Computed values

Q: What does PBE+D3(BJ) give for GeSSe (#156)?
A: The ρ_calc is 4.886 g/cc, the mean NN distance is 2.485 angstrom, the lattice parameter a is 3.504 angstrom, the lattice parameter c is 29.34 angstrom and the ⟨dNN⟩ (Ge site, 6-fold coordination) is 2.494 angstrom.
Experiment gives GeSSe (α) a density of 4 g/cm³.

Q: What does LDA give for AgScGe (#189)?
A: The ρ_calc is 7.212 g/cc, the mean NN distance is 2.653 angstrom, the lattice parameter a is 6.741 angstrom, the lattice parameter c is 3.958 angstrom and the ⟨dNN⟩ (Ag site, 12-fold coordination) is 2.902 angstrom.
Experiment gives it a = 6.865 Å (Guinier powder X-ray diffraction).

Task: estimate the PBE+D3(BJ) result for AlB4As5 (#42).
Answer: ρ_calc 4.599 g/cc, mean NN distance 2.135 angstrom, lattice parameter a 3.587 angstrom, length of lattice vector b 28.51 angstrom, lattice parameter c 6.282 angstrom and ⟨dNN⟩ (As site, 3-fold coordination) 2.145 angstrom

Q: What does PBEsol give for Hf2SrBaO6 (#225)?
A: The ρ_calc is 8.012 g/cc, the mean NN distance is 2.234 angstrom, the lattice parameter a is 8.253 angstrom and the ⟨dNN⟩ (Hf site, 6-fold coordination) is 2.063 angstrom.